compound & symmetry & method & remark & volume [Å³/atom] & experiment \\
\hline
IrSi$_{2}$ & Fm-3m & vdW-DF2 & - & 17 & - \\
Zr$_{2}$Sn$_{2}$FeCo & P42$_{1}$2 & MS1 & doubtful & 18 & - \\
YSeF & C2/m & rev-vdW-DF2 & - & 21 & YSeF (Pnma): volume = 21.28 Å³/atom (diffraction) \\
Mg$_{2}$ZrAg & I4/mmm & GGA-PBEsol & - & 20 & - \\